Computed values

| Formula | Space group | System | Functional | Remark | Result | experimental value |
|---|---|---|---|---|---|---|
| vacancy-ordered double perovskite Cs₂PtI₆ | - | - | SevenNet-0 (machine-learned potential) | - | average volume per atom 44.8 A^3/atom | volume = 38.59 Å³/atom (diffraction) |
| cubic KCdF₃ | - | - | DFT (r2SCAN) | doubtful | mass density 4.069 g cm⁻³ | - |
| In₄Ga₂P₃As₃ | #8 | -1% uniaxial deformation along [001] | DFT (r2SCAN) | - | average volume per atom 25.0 A^3/atom | - |
| CaGa₅ | #216 | under 1 GPa | WC | - | average volume per atom 19.4 A^3/atom | - |
| CoCuRh4O8 | F-43m | -2.25% uniaxial strain along [001], other dimensions held | DFT-PBEsol | - | avg. NN distance rNN 1.964 Å; minimum first-shell distance around Co 1.918 Å; maximum first-shell bond length around cobalt 1.918 Å | - |
| GeSiO₄ | #5 | under 6 GPa | DFT (LDA) | - | average volume per atom 12.2 A^3/atom | - |
| Sn₄Se₄TeS₃ | - | sheet | DFT-PBEsol | - | avg. NN distance rNN 2.655 Å; thickness t measured between outermost atomic centres 3.467 Å; a 7.552 Å; average nearest-neighbor distance at the 6-coordinate Sn site 2.686 Å | - |
| ZrTiS₂Se₂ | - | sheet, uniaxial Δa/a0 = +2%, with a the shortest lattice vector | DFT-PBEsol | - | work function φ 5.46 eV | - |
| Cd₄ZnHgTe₆ | #6 | +0.75% uniaxial deformation along [010] | r2SCAN+D3(BJ) | - | average electron effective mass 0.07 m_e | - |
| Nb₂CN | #65 | P4/mmm site ordering | DFT-PBEsol | - | mass density 8.188 g cm⁻³; avg. NN distance rNN 2.202 Å | - |
| high quartz (SiO₂) | - | biaxially strained by +4.5% in the (0001) plane | DFT-PBE | - | lowest q = 0 optical phonon frequency ν_opt (minus sign if imaginary) 79.60 1/cm | - |
| TaNbO5 | Pm | -1.5% biaxial strain in the (001) plane | DFT-PBEsol | - | average volume per atom 13.5 A^3/atom | - |
| AlAsO4 | P3121 | -1.6% uniaxial strain along [0001] | DFT-PBE | - | computed band-gap energy 3.82 eV | - |
| La2Si2O7 | Fd-3m | - | DFT-PBE | - | average volume per atom 11.6 A^3/atom | La2Si2O7 (P-1): volume = 13.17 Å³/atom (diffraction) |
| In₂AlSbAs₂ | #156 | +1.6% biaxial strain parallel to (0001), zero out-of-plane strain | DFT-PBEsol | - | lowest q = 0 optical phonon frequency ν_opt (minus sign if imaginary) 31.54 1/cm | - |
| β-MoGe2 | I4/mmm | - | RPBE | - | heat of formation -0.12 eV/atom | - |
| HfNbCN | P3m1 | - | DFT-PBE | - | mean density of states in a window of roughly ±0.2 eV centred on EF 0.175 states/eV per atom; Fermi velocity averaged over the Fermi surface 4.671 10⁵ m/s; polarization-averaged intraband plasma energy 3.237 eV; in-plane Drude plasma frequency 2.684 eV; bare c-axis plasma frequency ωp,c 4.128 eV; orientationally averaged ρλ figure of merit 26.69 10⁻¹⁶ Ω m² | - |
| Bi₂O₃ | #227 | - | HSE06@PBE | - | computed lowest direct bandgap 4.068 eV | Bi2O3 (β, tetragonal, P-421c): band gap = 2.58 eV |
| fcc Au | - | biaxially strained by +4.5% in the (001) plane | DFT-PBEsol | - | mean density of states in a window of roughly ±0.2 eV centred on EF 0.297 states/eV per atom; Fermi velocity averaged over the Fermi surface 13.29 10⁵ m/s | - |
| BiSc₃SeTe₅ | #8 | - | PBE+D3(BJ) | - | heat of formation -0.90 eV/atom | - |
| YZnSn | #74 | - | DFT-PBEsol | - | average volume per atom 21.5 A^3/atom | - |
| ZrTiSi₂ | #31 | -4.5% biaxial strain parallel to (001), zero out-of-plane strain | PET-OMAD-S (machine-learned potential) | - | total energy per atom referenced to zero strain 77.52 meV/atom; mean in-plane stress σ∥ (positive = tensile) -19.39 GPa | - |
| YIn₂AlN₄ | #139 | - | MACE-MPA-0+D3(BJ) (machine-learned potential) | - | lowest q = 0 optical phonon frequency ν_opt (minus sign if imaginary) -328.9 1/cm | - |
| Mn₄N | #221 | - | PW91 | doubtful | net spin moment 0.29 μB per atom | saturation moment per atom = 0.24 μB (net moment per unit cell of Mn4N) |